DFT results

Calculations on intermetallic Ti$_{8}$Co$_{3}$Ag in P4/mmm with EAM (force field) yield a lowest optical phonon at the zone centre (negative if imaginary) of 53.30 cm⁻¹. Calculations on magnesium gallium fluoride (MgGaF$_{5}$) in C2/c (-2.4% biaxial strain in the (100) plane) with HSE06 yield a calculated band gap of 8.0 eV. Calculations on intermetallic La$_{2}$Cu$_{3}$ZnSn$_{4}$ in P$\bar{4}$m2 (+1.5% biaxial strain in the (001) plane, other dimensions held) with PET-OMat-S (machine-learned potential) yield an energy relative to the unstrained cell of 4.398 meV/atom and a mean in-plane stress, positive in tension of 2.049 GPa. Calculations on potassium indium oxide (KInO$_{2}$) in R$\bar{3}$m with HSE06+BSE yield a binding energy of the lowest direct exciton of 0.539 eV and a refractive index at 589 nm with excitons of 2.050. With PBEsol+DMFT, we obtain for 2H-strontium nickelate a largest lasting moment of a d shell in the paramagnet of 0.000 μB and a largest instantaneous moment of a d shell of 1.176 μB. With MACE-MPA-0 (machine-learned potential), we obtain for intermetallic LaLu$_{2}$Ni$_{4}$Zn$_{2}$ in C2/m a volume of 18 Å³/atom. With BLYP, we obtain for lead zinc tungstate in Fm$\bar{3}$m (remark: doubtful) a hole mass (harmonic mean over directions) of 0.828 m_e. Calculations on intermetallic MoPd$_{2}$Cu in Fmmm with PBEsol (remark: doubtful: it relaxed to a cell whose proportions differ from the given one's by over 8%) yield a calculated band gap of 0.0 eV. Calculations on Br2 Fe1 H4 O2 in C2/m with HSE06 yield a magnetic moment of 0.4 μB/atom. With LDA, we obtain for Cu2CrGeSe4 in I-42m a magnetic moment of 0.5 μB/atom. Calculations on ordered Ge$_{0.5}$Si$_{0.5}$O$_{2}$ in P$\bar{4}$2$_{1}$m (-1.6% biaxial strain in the (100) plane) with PBEsol (remark: without LO-TO splitting) yield a highest zone-center phonon of 887 cm-1. Measurements on ZnS (P63mc) find a shear modulus of 33.3 GPa (single crystal), a Young's modulus of 87.3 GPa (single crystal), a C11 of 124 GPa (single crystal, ultrasonic), a C12 of 59 GPa (single crystal, ultrasonic) and a C13 of 50.9 GPa. With PBEsol, we obtain for wurtzite zinc sulphide in P6$_{3}$mc a shear modulus (Hill average) of 34.01 GPa, a Young's modulus (Hill average) of 89.22 GPa, an elastic constant C11 of 126.6 GPa, an elastic constant C12 of 60.07 GPa and an elastic constant C13 of 46.67 GPa.